Simulation summary

| Crystal | Symmetry | System | Method | ΔH_f [eV per atom] | experiment |
|---|---|---|---|---|---|
| Ca3Zn4 | Immm | - | DFT (r2SCAN) | -0.26 | - |
| Bi₃Al₃Mo₂Se₁₃ | P312, trigonal | NSP calculation | HSE06+D3 | -0.65 | - |
| SrW₂O₇ | P1̄, triclinic | - | DFT (r2SCAN) | -2.62 | - |
| TaPt | P4/nmm, tetragonal | - | DFT (r2SCAN) | -0.68 | - |
| InGaTe2 | Pbca | - | r2SCAN+rVV10 | -0.42 | - |
| paraelectric SbSI | Pnma, orthorhombic | - | r2SCAN+rVV10 | -0.38 | SbSI (phase not stated): formation enthalpy -25.4 kcal/mol, or -0.367 eV/atom (vapour pressure measurement) |
| Y₂₃CuAl₈O₄₈ | Pm, monoclinic | - | DFT (r2SCAN) | -3.62 | - |
| ScZr3C3Br2 | P2/m | - | DFT (r2SCAN) | -1.28 | - |
| BaLaPd₂ | P2₁/m, monoclinic | - | DFT (r2SCAN) | -0.67 | - |
| BaSr₇Cu₄(NO₄)(AsO₄)₇ | Pm, monoclinic | - | r2SCAN+U | -2.02 | - |
| Co₄Ge | P2₁3, cubic | - | DFT (r2SCAN) | 0.07 | - |
| BiSn₄V₁₅O₄₈ | P1, triclinic | - | DFT (r2SCAN) | -2.24 | - |
| Ag₂Al₆AsP₃S₄ | Pm, monoclinic | - | DFT (r2SCAN) | -0.80 | - |
| NiPt₃Si₄ | Pm, monoclinic | - | DFT (r2SCAN) | -0.64 | - |
| Zn2PtO4 | Cm | - | DFT (r2SCAN) | -1.22 | - |
| La3Sb2Te3 | P63/mcm | - | DFT-PBEsol | -1.28 | - |
| Ti4Hg4C3 | P-3m1 | no spin | DFT (r2SCAN) | -0.60 | - |
| Ge₅Nb₁₂SiTe₂₄ | P1̄, triclinic | - | r2SCAN+rVV10 | -0.55 | - |
| YWO₄ | Cmmm, orthorhombic | - | r2SCAN+U | -2.91 | - |
| ReIrAl₃ | P3m1, trigonal | - | DFT (r2SCAN) | -0.35 | - |
| Nb4Al4Si2C9 | P-3m1 | - | DFT (r2SCAN) | -0.35 | - |
| GaClF₂ | P1̄, triclinic | - | HSE06+D3 | -2.27 | - |
| ScMoN₂ | Pnma, orthorhombic | NSP calculation | DFT (r2SCAN) | -1.37 | - |
| Fe₃Co₄Zn | I4₁/amd, tetragonal | - | DFT (r2SCAN) | -0.15 | - |
| GeSi2 | P-6m2 | - | DFT (r2SCAN) | 0.03 | - |
| Cd2TeS | Pna21 | - | DFT (r2SCAN) | -0.67 | - |
| KNaAl₂Te₂Se₂ | C2/c, monoclinic | - | r2SCAN+rVV10 | -1.06 | - |
| CuInHfS3 | Cmcm | - | r2SCAN+rVV10 | -1.10 | - |
| TlLaO₃ | Pnma, orthorhombic | - | DFT (r2SCAN) | -2.23 | - |
| Ti₆Ni₁₇Ge₄Si₃ | I4/mmm, tetragonal | - | DFT (r2SCAN) | -0.50 | - |
| rutile TiO₂ | - | - | DFT-PBEsol | -3.11 | formation enthalpy -943.9 kJ/mol (298 K, CODATA review of thermochemical data) |
| In₂Ta₃S₆ | P6̄2m, hexagonal | - | DFT (r2SCAN) | -1.06 | - |